First-principles data

Within PBE, Ir2CoSi6 (P-3m1) (uniaxial [1-100] strain of -1%) is found to have a density of states within about 0.2 eV of the Fermi energy of 0.327 states/eV per atom, a ΔE vs. the undeformed cell of 0.571 meV per atom and a σ_uniaxial (tensile > 0) of -1.182 GPa.
A two-dimensional structure of TaTe2 was studied in r²SCAN+rVV10, where its density of states within about 0.2 eV of the Fermi energy equals 0.891 states/eV per atom and its in-plane ⟨Y2D⟩ equals 71.60 N/m.
BiIn2Br (Imm2) (biaxially strained by +2.25% in the (001) plane) was studied in PBE, where its density of states within about 0.2 eV of the Fermi energy equals 0.336 states/eV per atom and its average electron speed at the Fermi level equals 6.340 10⁵ m/s.
Within PW91, TaSiCSn (Pmm2) (remark: doubtful) is found to have a density of states within about 0.2 eV of the Fermi energy of 0.629 states/eV per atom and an average electron speed at the Fermi level of 3.086 10⁵ m/s.
Within r2SCAN, trigonal BaSi2 (P-3m1) (-3% biaxial strain in the (0001) plane) is found to have a density of states within about 0.2 eV of the Fermi energy of 0.254 states/eV per atom, an average electron speed at the Fermi level of 5.814 10⁵ m/s, a ΔE vs. the undeformed cell of 21.59 meV per atom and a direction-averaged in-plane stress σip (positive for tension) of -4.698 GPa.
Within LDA, AuLi3 (Fm-3m) is found to have a density of states within about 0.2 eV of the Fermi energy of 0.327 states/eV per atom, an average electron speed at the Fermi level of 7.218 10⁵ m/s, a Voigt–Reuss–Hill shear modulus of 12.04 GPa, a VRH Young's modulus of 33.03 GPa, an elastic stiffness constant C11 of 45.50 GPa and an elastic stiffness constant C12 of 41.55 GPa.
AgAuSb3 (C2) was studied in PBEsol, where its density of states within about 0.2 eV of the Fermi energy equals 0.435 states/eV per atom.
Within vdW-DF2, Co6TiMgC2 (P4/mmm) (uniaxially strained by +2% along [100], zero transverse strain) (remark: doubtful: the average over energy may be far from the value at the Fermi level itself, and can even change the other way) is found to have a density of states within about 0.2 eV of the Fermi energy of 0.450 states/eV per atom.
ZrTiC2 (R-3m) was studied in rev-vdW-DF2, where its density of states within about 0.2 eV of the Fermi energy equals 0.153 states/eV per atom.
Within PBEsol, Hf2CN (P4/mmm) (under 8 GPa pressure) is found to have a density of states within about 0.2 eV of the Fermi energy of 0.212 states/eV per atom and an average electron speed at the Fermi level of 9.206 10⁵ m/s.
Within r2SCAN, MnCdO2 (R-3m) (biaxially strained by -2.4% in the (0001) plane) (remark: doubtful) is found to have a density of states within about 0.2 eV of the Fermi energy of 0.087 states/eV per atom and a near-EF spin polarization of 86.81 %.
Nb2Ta2CN3 (I4/mmm) was studied in optB88-vdW, where its density of states within about 0.2 eV of the Fermi energy equals 0.472 states/eV per atom.
WTiGe (P-62m) (under 6 GPa pressure) was studied in PBEsol, where its density of states within about 0.2 eV of the Fermi energy equals 0.871 states/eV per atom.
Nb2TiHfN4 (P2/m) (uniaxial [001] strain of -1%) was studied in LAK, where its density of states within about 0.2 eV of the Fermi energy equals 0.390 states/eV per atom, its ΔE vs. the undeformed cell equals 1.464 meV per atom and its σ_uniaxial (tensile > 0) equals -3.566 GPa.
Within r²SCAN+rVV10, NiCoFe (Imm2) is found to have a density of states within about 0.2 eV of the Fermi energy of 0.832 states/eV per atom, an average electron speed at the Fermi level of 3.068 10⁵ m/s, a near-EF spin polarization of -69.16 % and a max. atomic spin moment ms of 2.888 μB.
Within PBE+U, Bi2FeAlO6 (P4/mmm) (at 12 GPa) is found to have a density of states within about 0.2 eV of the Fermi energy of 0.046 states/eV per atom and a near-EF spin polarization of 31.87 %.
W3Pt (Pm-3m) was studied in LDA, where its density of states within about 0.2 eV of the Fermi energy equals 0.727 states/eV per atom, its average electron speed at the Fermi level equals 6.519 10⁵ m/s, its Voigt–Reuss–Hill shear modulus equals 139.2 GPa, its VRH Young's modulus equals 368.4 GPa, its elastic stiffness constant C11 equals 448.5 GPa and its elastic stiffness constant C12 equals 295.3 GPa.
Within revPBE, Nb2HfSi6 (C222) (on the lattice of Nb2VSi6) is found to have a density of states within about 0.2 eV of the Fermi energy of 0.222 states/eV per atom.
Within SCAN, TiWO4 (I-4m2) (biaxially strained by +2% in the (001) plane) is found to have a density of states within about 0.2 eV of the Fermi energy of 0.396 states/eV per atom.
Within r2SCAN, Ni2PAs (C2/m) is found to have a density of states within about 0.2 eV of the Fermi energy of 0.400 states/eV per atom.
Within LAK, SrSbP (P4/nmm) (+2.4% biaxial strain in the (001) plane) (remark: doubtful: the k-mesh, or the interpolation on it, may be too coarse) is found to have a density of states within about 0.2 eV of the Fermi energy of 0.116 states/eV per atom.
Se (Pm-3m) was studied in PBE+D3(BJ), where its density of states within about 0.2 eV of the Fermi energy equals 0.502 states/eV per atom and its average electron speed at the Fermi level equals 15.70 10⁵ m/s.
Al4C2Sn (R3m) was studied in PBE, where its density of states within about 0.2 eV of the Fermi energy equals 0.235 states/eV per atom.
Within optB88-vdW, 3R-CrCuO2 (under 6 GPa pressure) (remark: doubtful: the cell isn't fully relaxed) is found to have a density of states within about 0.2 eV of the Fermi energy of 0.672 states/eV per atom, an average electron speed at the Fermi level of 2.918 10⁵ m/s, a near-EF spin polarization of 15.85 % and a max. atomic spin moment ms of 1.230 μB. When CrCuO2 (R-3m) at ambient pressure is measured, the ordered moment is 2.8 μB (single crystal, for Cr, 5 K, neutron diffraction).